DFT results

Compound, Space group, Functional, Remark, Result, experiment
ZnBe₃MoN₄, "R3m, #160", DFT-r2SCAN, -, ΔH_f -0.83 eV per atom, -
AuGaSiF₆, "P2, #3", DFT-r2SCAN, -, ΔH_f -2.68 eV per atom, -
Ce2CrN3, Immm, DFT-r2SCAN, -, shear modulus G 106 GPa; modulus of elasticity 266 GPa, -
SiB₂₀P₂₀, "P1, #1", DFT-r2SCAN, -, cell volume per atom 11.8 Å^3/atom, -
YZrIrO₆, "P2₁/c, #14", DFT-r2SCAN, -, magnetization M 0.00 μ_B/atom, -
CdAs2, I4122, DFT-HSE06, -, calculated bandgap 0.92 eV, "band gap = 0.99 eV (300 K, optical absorption)"
Mg3VO4, Pm-3m, r2SCAN+U, -, maximum local moment m_max 2.19 μ_B; magnetisation μ_0M 0.00 T; E(lowest non-FM order) − E(FM) -107 meV per magnetic atom, -
MgMn₂N₂, "C2/m, #12", DFT-r2SCAN, -, shear modulus G 109 GPa; modulus of elasticity 252 GPa, -
Li₅BiO, "P2₁/c, #14", DFT-r2SCAN, -, ΔH_f -1.19 eV per atom, -
AlCrO2, R-3m, DFT-HSE06, -, calculated bandgap 0.26 eV, -
BiHg3SeS3Br, P63mc, r2SCAN+rVV10, -, shear modulus G 15 GPa; modulus of elasticity 40 GPa, -
ZnSnS, "P2₁, #4", r2SCAN+rVV10, -, cell volume per atom 24.4 Å^3/atom, -
MnGa, "P2₁, #4", DFT-r2SCAN, -, maximum local moment m_max 3.52 μ_B; Fermi-level spin polarization magnitude 0.00 %, -
BaCu₃NbO₅, "C2/m, #12", DFT-r2SCAN, -, calculated bandgap 0.47 eV, -
Y₄TiSb₅, "I4/m, #87", r2SCAN+rVV10, -, calculated bandgap 0.00 eV, -
Zr₂Ti₆CrMn₆Fe₉(022̄1), "R3̄m, #166", DFT-r2SCAN, -, γ_surf 2.37 J m⁻², -
Mn₂CrTeS₂(011), "Ibam, #72", DFT-r2SCAN, -, γ_surf 0.37 J m⁻², -
Au2VSb, I4/mmm, r2SCAN+rVV10, -, ΔH_f 0.06 eV per atom, -
GeWO₅, "P4/n, #85", r2SCAN+rVV10, -, density 6.71 g cm⁻³; decomposition energy ΔE_d (compound minus competing phases) 55 meV atom⁻¹; cohesive energy 5.91 eV per atom, -
LuFeAl2, Cmcm, DFT-PBEsol, -, ΔH_f -0.36 eV per atom, -
Sr₂ZnCoO₄, "P3₁21, #152", r2SCAN+U, -, cell volume per atom 15.2 Å^3/atom, -
Pd₅C₃Bi, "C2, #5", DFT-r2SCAN, -, decomposition energy ΔE_d (compound minus competing phases) 28 meV atom⁻¹; N(E_F) 0.39 per eV per atom, -
NaZn₂, "Fd3̄m, #227", DFT-r2SCAN, -, magnetization M 0.00 μ_B/atom, -
TiSiOF₆, "P2₁, #4", r2SCAN+rVV10, -, density 2.92 g cm⁻³; decomposition energy ΔE_d (compound minus competing phases) 21 meV atom⁻¹; cohesive energy 5.46 eV per atom, -
Pb₉Ti₅O₂₈, "P1̄, #2", r2SCAN+U+rVV10, -, bulk modulus 162 GPa, -
NbMn₂ Laves phase, -, DFT-PBEsol, -, cell volume per atom 12.7 Å^3/atom, -
Sn₃NbTe₅, "P1̄, #2", r2SCAN+rVV10, -, magnetization M 0.00 μ_B/atom, -
Fe₂B₃, "P2₁/m, #11", DFT-r2SCAN, the magnetic order is undecided, maximum local moment m_max 2.02 μ_B; magnetisation μ_0M 0.00 T; Fermi-level spin polarization magnitude 0.00 %; E(lowest non-FM order) − E(FM) -1 meV per magnetic atom, -
Li₃Mg₆Sb₃N₂, "P3̄m1, #164", r2SCAN+rVV10, -, shear modulus G 29 GPa; modulus of elasticity 71 GPa, -
Sr₂YbSi₃O₉, "C2/c, #15", HSEsol, -, magnetization M 0.00 μ_B/atom, -
CoCuBe(100), "P4/mmm, #123", DFT-PBEsol, -, E_vac − E_F 4.37 eV, -
WO3(N2O4), Imm2, r2SCAN+rVV10, -, magnetization M 0.00 μ_B/atom, -